First-principles data

According to r²SCAN+U, FeGaLa2O6 [P21/c, monoclinic] has a largest on-site spin moment (sphere-integrated) of 3.99 μB and a stabilization energy of the best altermagnetic state over the best competing magnetic state of -0.8 meV per magnetic atom. According to r²SCAN+U, Cs2Cu3SnF12 [P21/c] has a largest on-site spin moment (sphere-integrated) of 0.80 μB, an average spin splitting within 1 eV below the valence band maximum of 0.012 eV, an average spin splitting within 1 eV above the conduction band minimum of 0.004 eV and a stabilization energy of the best altermagnetic state over the best competing magnetic state of 0.0 meV per magnetic atom. When Cs2Cu3SnF12 (P21/c) is measured, the ordered moment is 0.52 μB (monoclinic low-temperature phase, for Cu, 10 K, neutron powder diffraction). According to DFT-r2SCAN, Ni7IrPt4 [P-3m1] has a largest on-site spin moment (sphere-integrated) of 1.01 μB. According to DFT-r2SCAN, Al2FeS4 [I-42m, tetragonal] has a largest on-site spin moment (sphere-integrated) of 3.28 μB.